Calculated properties

HfO2 (space group P42/nmc); PBE (remark: without LO-TO splitting); ω_max(Γ) 659 cm-1 [lab value: HfO2 (P21/c): highest zone-centre phonon = 773 cm⁻¹ (Raman scattering)]
HfTiN (space group No. 65), +1.5% (001) biaxial strain; vdW-DF-C09; density of electronic states g(E) within roughly 0.2 eV on either side of the Fermi level 0.454 states/eV per atom